We ran PET-MAD-S 1.6 (machine-learned potential) on ZrSi2-type hafnium digermanide ((001) plane strained biaxially by -0.75%) and found that its volume is 17.6 Å³/atom. When unstrained HfGe2 (Cmcm) is measured, the volume is 18.03 Å³/atom (diffraction).
When HfZr2GeO8 [I-42m] is calculated with HSE06, the volume is 10.9 Å³/atom.
We ran BEEF-vdW on Zr2Pt3In2 [R-3m] and found that its volume is 20.9 Å³/atom.
When MgRuAs [P-62m] is calculated with PBEsol, the volume is 15.4 Å³/atom.
We ran PBEsol on ordered Mg0.75Zn0.25O [P-6m2] and found that its volume is 11.1 Å³/atom.
When Cd2HgSe3 [Cc] is calculated with HSE06, the volume is 29.2 Å³/atom.
When ScNi2Zn [Immm] is calculated with PBEsol, the volume is 13.1 Å³/atom.
When ordered Zr0.5Hf0.5Ru [Fm-3m] is calculated with TM, the volume is 16.9 Å³/atom.
We ran OFR2 on ordered Ga0.25Al0.75N [C2/m] ((001) plane strained biaxially by -3%) and found that its volume is 8.2 Å³/atom.
We ran PBEsol on ScHfRu2 [Immm] and found that its volume is 16.1 Å³/atom.
We ran r2SCAN on Ga5BSb6 [Pmm2] and found that its volume is 26.8 Å³/atom.
We ran r2SCAN on ZrRhNiIn [F-43m] and found that its volume is 16.3 Å³/atom.
We ran PBEsol on TiNiSi4 [P4/mmm] (-0.8% biaxial strain in the (100) plane) and found that its volume is 14.3 Å³/atom.
We ran HISS on NiAg3 [I4/mmm] and found that its volume is 15.8 Å³/atom.
We ran TM on Ir3In2Al [P4/mmm] and found that its volume is 15.5 Å³/atom.
We ran HSEsol on PtB [P4/nmm] and found that its volume is 11.2 Å³/atom. Experimentally, PtB (P63/mmc) has a volume of 9.91 Å³/atom (diffraction).
We ran TM on Mg4TiAg [P4/mmm] and found that its volume is 19.3 Å³/atom.
When MgHf2Sn [P4/mmm] is calculated with PET-OMAD-S (machine-learned potential), the volume is 20.6 Å³/atom.
We ran GFN1-xTB (tight binding) on silicon carbide [Pnnm] (6 GPa) and found that its volume is 11.3 Å³/atom. Experimentally, SiC (R3m) at ambient pressure has a volume of 10.36 Å³/atom (diffraction).
When K2TiTeO6 [Fm-3m] is calculated with MACE-MPA-0 (machine-learned potential), the volume is 12.4 Å³/atom.
When InGaSTe [P-3m1] ((0001) plane strained biaxially by -1.5%) is calculated with r²SCAN+D3(BJ), the volume is 27.5 Å³/atom.
When Al4NAs2P [P3m1] is calculated with r2SCAN, the volume is 18.9 Å³/atom.
When Pt2Ga2Al [P-3m1] is calculated with PET-OMat-S (machine-learned potential), the volume is 16.7 Å³/atom.
We ran PBEsol+D3 on Cd4SSeTe2 [P-42m] and found that its volume is 29.4 Å³/atom.
When Ga2SnI6 [R3] is calculated with r²SCAN+D3(BJ), the volume is 40.6 Å³/atom.
We ran EAM (force field) on PdPt5Ag2 [P2/m] and found that its volume is 15.2 Å³/atom.
We ran LDA on BeSnP2 [I-42d] and found that its volume is 19.1 Å³/atom.
We ran SevenNet-0 (machine-learned potential) on InGaAlN3 [Cm] ((010) plane strained biaxially by +0.8%) and found that its volume is 12.8 Å³/atom.
We ran r²SCAN+D4 on In2NP [P3m1] (at 1.5 GPa) and found that its volume is 19.8 Å³/atom.
When CsTaOBr2Cl2 [C2] is calculated with PBEsol, the volume is 27.7 Å³/atom.
We ran r²SCAN+SOC on Ba3SrSi2S8 [C2] and found that its volume is 27.8 Å³/atom.
We ran MACE-MPA-0 (machine-learned potential) on RuPtGaGe [F-43m] and found that its volume is 14.6 Å³/atom.